First-principles data

orthorhombic lanthanum nickel oxide LaNiO3 (space group No. 74), under biaxial strain of -3% in the (001) plane / PBEsol / volume per atom: 10.6 Å3/atom [measured: unstrained LaNiO3 (R-3c): volume 11.25 Å³/atom (diffraction)]
tetragonal zirconium niobium silicide Zr2NbSi2 (space group No. 127), -3.6% [110] uniaxial strain / SG4 / volume per atom: 17.0 Å3/atom
monoclinic Pb3Sb2O8 (space group No. 12) / HSE06 / calculated direct gap Eg,dir: 3.344 eV
tetragonal sodium neptunium oxide Na4NpO5 (space group No. 87) / PBEsol / formation energy: -2.21 eV/atom [measured: formation enthalpy -2300 kJ/mol (298.15 K, solution calorimetry)]
orthorhombic intermetallic CoRh (space group No. 62), fixed CoNi cell / HSEsol (remark: doubtful: it relaxed to a cell whose proportions differ from the given one's by over 8%) / total magnetic moment per atom: 1.49 Bohr magnetons per atom
AlGaP2Te4Se4 (space group P1), -0.5% uniaxial strain along [100] / HSE06 / calculated band gap: 1.45 eV
tetragonal calcium rhodium platinum silicide CaRhPtSi2 (space group No. 119) / SevenNet-l3i5 (machine-learned potential) / B0: 121 GPa
triclinic intermetallic Ir4CuNi3 (space group No. 2) / MACE-MPA-0 (machine-learned potential) / formation energy: 0.04 eV/atom
trigonal intermetallic Co4Pd3Ni3 (space group No. 156), ε = +2% along [11-20], all other strain components zero / r2SCAN / DOS within ~0.2 eV of EF: 1.032 states/eV per atom / spin polarisation near the Fermi level: -72.60 % / largest on-site spin moment: 2.081 Bohr magnetons
C4H10Se (space group P1), +1.5% biaxial strain in the (010) plane / r2SCAN+D3(BJ) / orientationally averaged effective hole mass (harmonic average): 4.165 m₀
tetragonal intermetallic Mg4GaSn5 (space group No. 123) / optB88-vdW / DOS within ~0.2 eV of EF: 0.414 states/eV per atom
rhombohedral intermetallic Sc4RuCo2Zn (space group No. 166) / TM / DOS within ~0.2 eV of EF: 0.589 states/eV per atom
tetragonal ordered Sn0.5Si0.5O2 (space group No. 91) / MACE-MPA-0 (machine-learned potential) / volume per atom: 22.6 Å3/atom
VRh3 (space group Pm-3m), +2.4% biaxial strain in the (111) plane, other dimensions held / M06-SX / calculated band gap: 0.00 eV
monoclinic VSSe (space group No. 8), FM spin arrangement / r2SCAN+D3(BJ) / volume per atom: 18.8 Å3/atom
trigonal ordered In0.5Al0.5BN2 (space group No. 156) / LDA / CBM effective mass: 0.42 m₀
monoclinic magnesium tin cadmium selenide Mg2SnCdSe4 (space group No. 12), under biaxial strain of +1.5% in the (010) plane / B3LYP / calculated direct gap Eg,dir: 2.532 eV
trigonal magnesium aluminum tin oxide MgAl2SnO6 (space group No. 164), under an applied pressure of 4.5 GPa / HSE06+D3 / volumetric strain: -5.932 %
tetragonal intermetallic MnRh2Cd4 (space group No. 123), fixed MnRh2Ga4 cell / r2SCAN / total magnetic moment per atom: 0.00 Bohr magnetons per atom
hexagonal lanthanum palladium arsenide La2PdAs2 (space group No. 194) / r2SCAN+rVV10 (remark: doubtful: it includes the strain energy of another functional's geometry) / formation energy: -1.58 eV/atom
rhombohedral CdSe (cadmium selenide) (space group No. 160) / PBEsol / orientationally averaged effective hole mass (harmonic average): 0.144 m₀ / Voigt–Reuss–Hill shear modulus: 15.05 GPa / VRH Young's modulus: 41.19 GPa / elastic stiffness c11: 74.00 GPa / elastic stiffness c12: 44.62 GPa [measured: CdSe (P63mc): hole mass 0.6 m_e (density-of-states), shear modulus 15.3 GPa, Young's modulus 42 GPa]
tetragonal NaHgPS4 (space group No. 82) / PET-MAD-S 1.6+D3(BJ) (machine-learned potential) / elastic stiffness c11: 31.94 GPa / elastic stiffness c12: 27.61 GPa / elastic stiffness c13: 24.80 GPa / elastic stiffness c33: 28.28 GPa / elastic stiffness c44: -17.04 GPa
rhombohedral LiN3 (lithium azide) (space group No. 166) / HSE06 / calculated direct gap Eg,dir: 5.458 eV / orientationally averaged effective hole mass (harmonic average): 1.891 m₀
orthorhombic C16H8O3 (space group No. 19) / r2SCAN+D3(BJ) (remark: doubtful) / orientationally averaged effective hole mass (harmonic average): 5.997 m₀